InSb | B3LYP | stiffness matrix element C33: 57.7 GPa | stiffness matrix element C44: 29.0 GPa | stiffness matrix element C66: 29.0 GPa [measured: C44 = 30.2 GPa (cubic ZnS structure)]
fcc Pb | r²SCAN+D4 | stiffness matrix element C33: 53.6 GPa | stiffness matrix element C44: 18.3 GPa | stiffness matrix element C66: 18.3 GPa [measured: C44 = 14.98 GPa (fcc, single crystal, 296 K)]
geikielite (MgTiO3) in R-3 | DFT-PBE | stiffness matrix element C33: 255 GPa | stiffness matrix element C44: 72.9 GPa | stiffness matrix element C66: 90.1 GPa
hcp Cd | hybrid DFT (HSE06) | stiffness matrix element C33: 49.6 GPa | stiffness matrix element C44: 22.3 GPa | stiffness matrix element C66: 36.0 GPa [measured: C33 = 50.8 GPa (hcp, 293 K), C44 = 20.25 GPa (single crystal, 300 K), C66 = 38 GPa (single crystal)]
rock-salt PbSe in Fm-3m | RPBE | stiffness matrix element C33: 100 GPa | stiffness matrix element C44: 17.1 GPa | stiffness matrix element C66: 17.1 GPa [measured: C44 = 15.91 GPa (298 K)]
bcc Na | RPBE | stiffness matrix element C33: 8.0 GPa | stiffness matrix element C44: 5.7 GPa | stiffness matrix element C66: 5.7 GPa [measured: C44 = 4.2 GPa (300 K)]
tetragonal Fe2As in P4/nmm, No. 129 | PBE+D3 | stiffness matrix element C33: 305 GPa | stiffness matrix element C44: 21.0 GPa | stiffness matrix element C66: 64.0 GPa
spinel FeCr2O4 | vdW-DF3-opt2 | stiffness matrix element C33: 250 GPa | stiffness matrix element C44: 70.4 GPa | stiffness matrix element C66: 70.4 GPa [measured: C44 = 116.7 GPa (chromite, single crystal, 298 K)]
monoclinic KPb2Cl5 in P2_1/c, No. 14 | DFT (r2SCAN) (remark: it relaxed far from the starting structure) | stiffness matrix element C33: 39.9 GPa | stiffness matrix element C44: 12.6 GPa | stiffness matrix element C66: 15.1 GPa
Cr3C2 in Pnma | DFT (LDA) | stiffness matrix element C33: 571 GPa | stiffness matrix element C44: 263 GPa | stiffness matrix element C66: 275 GPa
Mn5Si3-type Ti5Si3 | PBE+D3 | stiffness matrix element C33: 294 GPa | stiffness matrix element C44: 103 GPa | stiffness matrix element C66: 93.2 GPa [measured: C33 = 268 GPa (hexagonal Ti5Si3, 298 K), C44 = 93 GPa (hexagonal Ti5Si3, 298 K), C66 = 89.3 GPa (single crystal, rectangular parallelepiped resonance)]
cubic RbCaF3 in Pm-3m, No. 221 | DFT-PBE | stiffness matrix element C33: 99.6 GPa | stiffness matrix element C44: 19.9 GPa | stiffness matrix element C66: 19.9 GPa